Simulation summary

compound & symmetry & system & theory & remark & result & experiment \\
\hline
gamma-PdCl₂ & - & - & r²SCAN+rVV10 & - & u_rms(Pd) along a at 298 K 0.125 Å; b-axis RMS displacement of Pd at 298 K 0.122 Å; rms vibrational amplitude of palladium in the c direction at 298 K 0.084 Å; u_rms(Cl) along a at 298 K 0.130 Å; b-axis RMS displacement of Cl at 298 K 0.163 Å; rms vibrational amplitude of chlorine in the c direction at 298 K 0.106 Å & - \\
InAsTe₃ & P2₁/m, #11 & holes & HSE06 + spin-orbit coupling & - & maximum PF/τ at 300 K 21 ×10¹⁰ W/(m K² s); maximum PF/τ at 600 K 39 ×10¹⁰ W/(m K² s); maximum PF/τ at 900 K 49 ×10¹⁰ W/(m K² s) & - \\
K2Cd(N3)4 & C2/m & electrons & HSE06 + spin-orbit coupling & - & maximum PF/τ at 300 K 8.8 ×10¹⁰ W/(m K² s); maximum PF/τ at 600 K 12 ×10¹⁰ W/(m K² s); maximum PF/τ at 900 K 14 ×10¹⁰ W/(m K² s) & - \\
AgScP₂S₆ & P-31c, #163 & - & r²SCAN+rVV10 & - & direction-averaged coefficient of linear thermal expansion (CLTE) at 300 K 16.5 ppm/K; average Gruneisen parameter at 300 K 0.71; thermal pressure coefficient γ_V at 300 K 1.2 MPa/K; zero-point volume expansion 0.53 % of volume; V(300 K) 21.60 Å³/atom; ρ(300 K) 3.13 g/cm^3 & volume = 21.28 Å³/atom (diffraction) \\
kesterite Cu₂ZnGeTe₄ & - & - & HSE06 + spin-orbit coupling & - & a-axis Seebeck coefficient α_a (undoped, T = 300 K) -126 uV/K; a-axis Seebeck coefficient α_a (undoped, T = 600 K) -78 uV/K; a-axis Seebeck coefficient α_a (undoped, T = 900 K) -54 uV/K; intrinsic c-axis thermopower at 300 K -73 uV/K; intrinsic c-axis thermopower at 600 K -4 uV/K; intrinsic c-axis thermopower at 900 K 41 uV/K & - \\
ZnFeSi₂O₆ & C2/c, #15 & at 600 K & r²SCAN+U & - & median phonon MFP for thermal transport 9.7 nm; v_median of heat-carrying phonons 3.1 km/s; median phonon scattering time for heat-carrying modes 3.1 ps & - \\
BaInP & Pnma, #62 & - & r²SCAN+rVV10 & - & centroid of the Ba-projected phonon DOS 85 cm^-1; centroid of the In-projected phonon DOS 110 cm^-1; centroid of the P-projected phonon DOS 207 cm^-1 & - \\
LaCu₃Co₄O₁₂ & Im-3, #204 & - & r²SCAN+U & - & highest lattice vibrational frequency 688 cm^-1; highest LO phonon frequency at Γ 688 cm^-1; DOS-weighted average phonon frequency ω_av 414 cm^-1; first-moment Debye temperature 795 K; largest gap in the vibrational density of states (VDOS) 72 cm^-1; zero-point energy 77.0 meV/atom & - \\
BaBe(PO₄)F & Cc, #9 & - & DFT-r2SCAN & - & powder d_eff 1.07 pm/V; max. d_SHG (all polarizations parallel) 1.60 pm/V; Miller coefficient 0.216 pm/V & - \\
VS₂ & Fmm2, #42 & - & r²SCAN+U+rVV10 and PBEsol+U & - & high-frequency dielectric constant 16.6; ionic dielectric constant ε_ion 0.09; refraction index 4.07; optical anisotropy Δn 1.929; normal-incidence reflectivity from ε_∞ 0.367; clamped-ion polarisability 10.8 Å³ per formula unit & - \\
BaPd₂F₈ & C2/m, #12 & - & DFT-r2SCAN & has imaginary modes; without LO-TO splitting & highest Γ-point phonon frequency 584 cm^-1 & - \\
ZnCo2Se4 & Fd-3m & electrons & r²SCAN + spin-orbit coupling & The undoped crystal's own electrons and holes change the coefficient by 10 μV/K or more up to 10¹⁸ per cm³ at 300 K, up to 10¹⁹ at 600 K and up to 10²⁰ at 900 K, and the second set's often at heavier doping and lower temperature too. Those values hang on the gap, and on giving electrons and holes the same relaxation time. r2SCAN usually makes a gap too narrow. HSE06 gives these bands a gap of 0.91 eV & maximum PF/τ at 300 K 25 ×10¹⁰ W/(m K² s); maximum PF/τ at 600 K 67 ×10¹⁰ W/(m K² s); maximum PF/τ at 900 K 96 ×10¹⁰ W/(m K² s) & - \\
YBiO₃ & C2/c, #15 & - & DFT-r2SCAN & - & centroid of the Y-projected phonon DOS 189 cm^-1; centroid of the Bi-projected phonon DOS 106 cm^-1; centroid of the O-projected phonon DOS 375 cm^-1 & - \\
Ca₆GaN₅ & P6₃/mcm, #193 & electrons & HSE06 + spin-orbit coupling & - & maximum PF/τ at 300 K 2.5 ×10¹⁰ W/(m K² s); maximum PF/τ at 600 K 7.0 ×10¹⁰ W/(m K² s); maximum PF/τ at 900 K 13 ×10¹⁰ W/(m K² s) & - \\
Ca4LuO(BO3)3 & Cm & electrons & r²SCAN + spin-orbit coupling & - & thermoelectric power (TEP) at 900 K with doping of 1e+18 per cubic centimetre -587 uV/K; thermoelectric power (TEP) at 900 K with doping of 1e+19 per cubic centimetre -390 uV/K; thermoelectric power (TEP) at 900 K with doping of 1e+20 per cubic centimetre -203 uV/K; thermoelectric power (TEP) at 900 K with doping of 1e+21 per cubic centimetre -65 uV/K & - \\
Sr₃CaSb₂S & Immm, #71 & - & r²SCAN+rVV10 and r²SCAN & - & band center of the strongest IR absorption 394 cm^-1; I_IR of the strongest band 397 km/mol; total infrared intensity 2329 km/mol; highest polar longitudinal optical phonon frequency 407 cm^-1 & - \\